First-principles data

DFT-PBE gives Hf2Si8Ti3W3 [No. 25] a density of states within about 0.4 eV of the Fermi level of 0.530 states/eV per atom.

DFT-r2SCAN gives a (010) film of TiPtSi2 (about 9 Å thick (on the ordered crystal's own axes), with Ge for the outermost Si) a density of states within about 0.2 eV of the Fermi level of 0.523 states/eV per atom.

TPSS predicts that a (110)-oriented surface of chalcopyrite MgN2Si [No. 122] (4.9 Å film) has an electron affinity of 2.9 eV.

DFT-PBEsol predicts that a (10-10)-oriented surface of HfSi [No. 194] (6.5 Å film) (remark: doubtful: it includes the strain energy of another functional's geometry) has a surface energy of 1.5 J/m².

DFT-PBE gives CoLi2MnP2 [No. 115] a density of states within about 0.4 eV of the Fermi level of 0.523 states/eV per atom.

DFT-PBEsol predicts that a barium substitutional on lead in macedonite (O3PbTi) (1 in 6) (remark: doubtful) has a substitution energy of -4.2 eV.

PET-OMat-S (machine-learned potential) gives an yttrium substitutional on zirconium in tetragonal O2Zr (1 in 8) a substitution energy of 2.1 eV.

HSE06@PBE gives a (100)-oriented surface of GaInN2 [No. 31] (10.2 Å film) a calculated smallest direct gap of 1.655 eV. In experiments on In0.5Ga0.5N (alloy, wurtzite, P63mc), the band gap is 1.75 eV (film, 295 K, optical absorption).

DFT (LDA) gives a (001)-oriented surface of clinocervantite (O2Sb) (3.9 Å film) a calculated band gap of 0.0 eV. Measurements on bulk O2Sb (Pna21) find a band gap of 3.26 eV (powder, UV-vis absorption at room temperature).

DFT (LDA) gives a (100)-oriented surface of InO3Sc [No. 12] (5.8 Å film) an electron affinity of 4.5 eV.

DFT-PBEsol gives CdO6Ta2 [No. 12] a bulk modulus of 116 GPa.

PET-OMAD-S (machine-learned potential) gives AlSn3TiW [No. 9] a volume of 20 Å³ per atom.

PW91 predicts that a (11-20)-oriented surface of CGe4Si3 [No. 156] (7.6 Å film) (remark: doubtful: it includes the strain energy of another functional's geometry) has a surface energy of 0.8 J/m².

DFT-PBEsol gives a freestanding sheet of Cl6PbTi [No. 146] (2 layers) (remark: doubtful: the cells may differ in a second way, such as a distortion that only some of them made, so their differences needn't come from the stated change) an electron affinity of 5.7 eV.

DFT (LDA) predicts that W4S3Se4Te [Cm] has a volume of 20 Å³ per atom.

DFT-PBEsol gives a neutral vacancy on the nitrogen sublattice in HfN2Zr [No. 166] (28-atom cell, from the pure elements) a formation energy of 3.6 eV.

r²SCAN+rVV10 predicts that a mercury substitutional on gallium in GaInO4Zn [No. 160] (1 in 4) has a largest spin moment on one atom of 0.241 μB.

r²SCAN+D3(BJ) predicts that BiInSe3 [No. 12] (remark: doubtful) has a hole mass (harmonic mean over directions) of 0.774 m_e.

DFT-PBE gives the (11-20) surface of HfWN2 [P-6m2] (5.5 Å film) a surface energy of 0.7 J/m².

SevenNet-0 (machine-learned potential) predicts that SSe5TaY [No. 6] (remark: doubtful: it includes the strain energy of another functional's geometry) has a formation energy of -0.9 eV per atom.

vdW-DF-C09 predicts that a (100)-oriented surface of As4HfZr [No. 31] (7.3 Å film) has a calculated band gap of 0.0 eV.

DFT-r2SCAN gives a boron substitutional on silicon (site 1 of 3) in CSi3 [No. 44] (3.33% B) a lattice constant a of 3.343 Å, a lattice constant b of 11.51 Å, a lattice constant c of 6.035 Å, a mean distance from the doped site to its nearest neighbour of 1.716 Å and a change in volume per atom of -2.421 %.

DFT-PBEsol predicts that the (110) surface of BaFe2S3 [Cmcm] (19.8 Å film) (remark: doubtful) has a work function of 3.4 eV.

SevenNet-0 (machine-learned potential) predicts that TiGeSi2N4O2 [P1] has a bulk modulus of 105 GPa.

DFT-HSE06 gives As2GaIn3P2 [No. 6] a calculated widest gap near the Fermi level of 0.725 eV and a calculated gap between filled and empty levels of 0.725 eV.

DFT (LDA) predicts that the (10-10) surface of PdTe2 [P-3m1] (7.0 Å film) (remark: doubtful: it includes the strain energy of another functional's geometry) has a surface energy of 0.7 J/m².

LAK gives a lead substitutional on niobium in N2NbTa [No. 51] (1 in 8) (remark: doubtful: it includes the strain energy of another functional's geometry) a substitution energy of 6.4 eV.

SevenNet-l3i5 (machine-learned potential) gives a (110)-oriented surface of AlIrMnTa [No. 216] (6.4 Å film) a surface energy of 1.7 J/m².

PET-OMat-S (machine-learned potential) gives AsBaNi2P [No. 107] an elastic constant C44 of 33.75 GPa.

PBE+D3(BJ) gives an iodine substitutional on tellurium (site 3 of 3) in Mo4S3Se2Te3 [No. 8] (1 in 6) a lattice constant a of 26.55 Å, a lattice constant b of 3.303 Å, a lattice constant c of 5.665 Å, a mean distance from the doped site to its 3 nearest neighbours of 2.770 Å and a change in volume per atom of -0.297 %.

DFT-r2SCAN gives Ge substituting for Si in A15 Mo3Si [Pm-3n] (1 in 8) a density of states within about 0.4 eV of the Fermi level of 0.463 states/eV per atom.

PBE+D3(BJ) gives a freestanding sheet of BiSbSe2Te [No. 160] (1 layer) an ionization energy of 5.6 eV.